Simulation summary

## hexagonal digallium trisulfide, +2% biaxial strain in the (0001) plane
DFT-r2SCAN results
volume: 22.7 Å³ per atom
experiment: unstrained Ga2S3 (Cc): volume 21.34 Å³/atom (294 K, diffraction)

## MgZr2Au [P4mm]
DFT-PBEsol results
elastic constant C13: 76.71 GPa
elastic constant C33: 118.6 GPa
elastic constant C44: 59.26 GPa
Drude plasma energy (mean over directions): 3.911 eV
Drude plasma energy (in the basal plane): 3.874 eV
Drude plasma energy (along c): 3.984 eV

## TiSn2Se6 [P-31m]
DFT (LDA) results
remark: doubtful: it relaxed to a cell whose proportions differ from the given one's by over 8%
lowest optical phonon at the zone centre (negative if imaginary): 31.78 cm⁻¹

## NiCu2Al [P4/mmm]
optB86b-vdW results
formation energy: -0.29 eV per atom